Calculated properties

Calculations on In1 Sb1 Sc2 Te6 (Cm) with rVV10 yield a cell volume per atom of 32.3 A^3/atom.
With MACE-MPA-0 (machine-learned potential), we obtain for As2 Ge2 Hf1 Zr1 (P4mm) a cell volume per atom of 18.5 A^3/atom.
With r²SCAN, we obtain for Ca1 Pb1 Sn1 Te3 (Imm2) a cell volume per atom of 33.5 A^3/atom.
With PET-MAD-S 1.6 (machine-learned potential), we obtain for Al1 B1 N2 (P-4m2) a cell volume per atom of 8.0 A^3/atom.
Calculations on Ag5 Ba2 La1 S1 Se5 (Cm) ((010) plane strained biaxially by -0.5%) with PBEsol yield a cell volume per atom of 24.7 A^3/atom.
As measured, Ti3Al (P63/mmc) has a volume of 16.72 Å³/atom (300 K, diffraction). With r²SCAN, we obtain for trititanium aluminide (I4/mmm) a cell volume per atom of 16.6 A^3/atom.
Calculations on Ge1 Hf3 O8 (C2/m) with PET-MAD-S 1.6 (machine-learned potential) yield a cell volume per atom of 11.7 A^3/atom.
Experimentally, CO2 (Pa-3) has a volume of 14.82 Å³/atom (150 K, diffraction). With MACE-MPA-0 (machine-learned potential), we obtain for CO2 (C2) a cell volume per atom of 9.7 A^3/atom.
Experiment gives unstrained CuAlO2 (P63/mmc) a volume of 9.99 Å³/atom (diffraction). With PBEsol, we obtain for 2H-copper(I) aluminate ((11-20) plane strained biaxially by +1%) a cell volume per atom of 10.2 A^3/atom.
Calculations on ordered InAs0.75Sb0.25 (R3m) with PBEsol yield a cell volume per atom of 29.8 A^3/atom.
Calculations on Ga3 Ge1 Sr2 (Pmm2) with HSE06 yield a cell volume per atom of 25.5 A^3/atom.
Experiment gives SF6 (C2/m) at ambient pressure a volume of 12.64 Å³/atom (diffraction). Calculations on bcc sulphur hexafluoride (Im-3m) (at 4 gigapascals) with MACE-MPA-0+D3(BJ) (machine-learned potential) yield a cell volume per atom of 12.5 A^3/atom.
With SOGGA, we obtain for Cs1 Sc1 Te2 (Ama2) a cell volume per atom of 46.7 A^3/atom.
Calculations on SnPbGe3Si3 (Pm) with r²SCAN yield a cell volume per atom of 24.9 A^3/atom.
Calculations on Ni2 Sn1 (P4/nmm) with LDA yield a cell volume per atom of 13.6 A^3/atom.
Experiment gives ScBO3 (R-3c) a volume of 9.93 Å³/atom (diffraction). With LDA, we obtain for calcite-type scandium orthoborate a cell volume per atom of 9.7 A^3/atom.